{"formula": "InGaAlVAs4", "sg": "Pm", "case": "+0.8% uniaxial strain along [100]", "xc": "r2SCAN+D3(BJ)", "cell volume per atom [Å³/atom]": 24}
{"formula": "Pd2In2Sn", "sg": "P-3m1", "xc": "r2SCAN", "crystallographic density D_x [g/cm3]": 9.191, "mean NN distance [angstrom]": 2.743, "a [angstrom]": 4.580, "c-axis lattice parameter [angstrom]": 5.582, "mean bond length between the Pd site and its 11 nearest neighbours [angstrom]": 2.910}
{"formula": "SnGeSeTe", "sg": "P21/m", "case": "+2% uniaxial strain along [010], other dimensions held", "xc": "LDA", "strain energy per atom [meV per atom]": 2.533, "applied uniaxial stress (σ > 0 for tension) [GPa]": 1.504}
{"formula": "MgO", "sg": "P42/mnm", "case": "-1.5% uniaxial strain along [110]", "xc": "HSE06", "calculated direct gap E_g,dir [eV]": 5.049, "measured": "unstrained MgO (Fm-3m): band gap 8.0 eV (probably optical gap)"}
{"formula": "Rb2ZrCl4Br2", "sg": "I4/mmm", "case": "lattice fixed to that of Rb2TiCl4Br2", "xc": "RS-DDH", "calculated electronic band gap [eV]": 5.5, "measured": "unstrained Rb2ZrCl4Br2 (alloy, Fm-3m): optical gap 3.78 eV (optical band gap)"}
{"formula": "Ga4NP2Bi", "sg": "Pmm2", "xc": "HSE06", "calculated electronic band gap [eV]": 0.0}
{"formula": "CaRuRhAs2", "sg": "I-4m2", "xc": "optB88-vdW", "DOS within ~0.2 eV of E_F [states/eV per atom]": 0.414, "modulus of rigidity (Hill average) [GPa]": 25.60, "VRH-averaged elastic modulus E [GPa]": 69.08, "elastic stiffness constant C11 [GPa]": 173.0, "elastic stiffness constant C12 [GPa]": 91.27, "elastic stiffness constant C13 [GPa]": 56.93}
{"formula": "Sr2AuGa3", "sg": "P-6m2", "xc": "HSE06", "remark": "doubtful: it includes the strain energy of another functional's geometry", "E_f [eV per atom]": -0.6}
{"formula": "HfZrCN", "sg": "P4/mmm", "xc": "OFR2", "DOS within ~0.2 eV of E_F [states/eV per atom]": 0.233, "average band velocity magnitude at E_F [10⁵ m/s]": 8.618}
{"formula": "VCr2SiC4", "sg": "P3m1", "xc": "PBEsol", "cell volume per atom [Å³/atom]": 10}
{"formula": "MgScIrGe", "sg": "F-43m", "xc": "PBEsol", "cell volume per atom [Å³/atom]": 16}
{"formula": "Au3AlGa2O6", "sg": "C2/m", "xc": "LDA", "remark": "doubtful: the gap is so narrow that the bands may be inverted", "conduction-band effective mass [mₑ]": 0.45}
{"formula": "InGeCrF6", "sg": "P3", "case": "on the lattice of InSnCrF6", "xc": "LDA", "maximum spin magnetic moment on a single atom [μ_B]": 2.702}
{"formula": "CaC2N2SeS", "sg": "P-1", "xc": "HSE06", "E_f [eV per atom]": -0.4}
{"formula": "Mn2NiPt9", "sg": "P-3m1", "xc": "v2-sregTM", "magnetization M [μB per atom]": 0.8}
{"formula": "Ga3AlP2As2", "sg": "Pmm2", "xc": "AM05", "cell volume per atom [Å³/atom]": 22}
{"formula": "ordered ZnS0.4Se0.6", "sg": "Imm2", "xc": "MS1", "calculated electronic band gap [eV]": 2.0, "measured": "ZnS0.4Se0.6 (alloy, F-43m): band gap 2.83 eV (film, optical transmittance)"}
{"formula": "LaAg2SnGe", "sg": "I4mm", "xc": "r2SCAN", "phonon resistivity ρ_ph perpendicular to c at room temperature [μΩ·cm]": 18.77, "c-axis electron-phonon resistivity at room temperature [μΩ·cm]": 25.20, "λ_ep": 0.298, "electron mean free path λ (300 K) [nm]": 12.96}
{"formula": "Zn5S2SeTe2", "sg": "Cm", "case": "-1% isotropic strain within the (001) plane", "xc": "DD-r2SCANH+SOC", "calculated direct gap E_g,dir [eV]": 2.244}
{"formula": "inverse perovskite Ti3InN", "case": "-2% isotropic strain within the (001) plane", "xc": "r2SCAN", "remark": "without LO-TO splitting", "highest optical phonon frequency at Γ [1/cm]": 622}
{"formula": "RuPtAgAl", "sg": "F-43m", "xc": "SCAN", "remark": "doubtful: it includes the strain energy of another functional's geometry", "E_f [eV per atom]": -0.2}
{"formula": "Cu2AgZn", "sg": "P4mm", "xc": "r2SCAN", "cell volume per atom [Å³/atom]": 13}
{"formula": "LaPtTe", "sg": "P-6m2", "xc": "HSE12", "cell volume per atom [Å³/atom]": 25}
{"formula": "TiIrRhPt", "sg": "Pmmm", "xc": "PET-OMAD-S (machine-learned potential)", "lowest zone-centre optic mode frequency (negative when imaginary) [1/cm]": 127.4}
{"formula": "Hg2GeSiAs4", "sg": "I-42m", "xc": "PET-MAD-S 1.6 (machine-learned potential)", "E_f [eV per atom]": 0.0}
{"formula": "Ti2IrCu5", "sg": "C222", "xc": "PET-OMat-S (machine-learned potential)", "E_f [eV per atom]": -0.2}
{"formula": "CaOF", "sg": "C2/m", "xc": "r2SCAN", "remark": "without LO-TO splitting", "highest optical phonon frequency at Γ [1/cm]": 899}
{"formula": "HfTi2AlB", "sg": "P4/mmm", "case": "lattice fixed to that of HfTi2InB", "xc": "PBEsol+DMFT", "calculated electronic band gap [eV]": 0.0}
{"formula": "Co4AlInGaGe", "sg": "Pmm2", "xc": "optB86b-vdW", "remark": "doubtful: it includes the strain energy of another functional's geometry", "E_f [eV per atom]": -0.2}
{"formula": "CoRh2Pd", "sg": "I-4m2", "xc": "r2SCAN", "E_f [eV per atom]": 0.1}
{"formula": "RuIn3", "sg": "P42/mnm", "case": "uniaxially strained by +0.8% along [110]", "xc": "PBEsol", "strain energy per atom [meV per atom]": 0.586, "applied uniaxial stress (σ > 0 for tension) [GPa]": 1.059}
{"formula": "PbSnSSe", "sg": "R3m", "case": "at p = 2 GPa", "xc": "N12", "remark": "without LO-TO splitting", "highest optical phonon frequency at Γ [1/cm]": 231}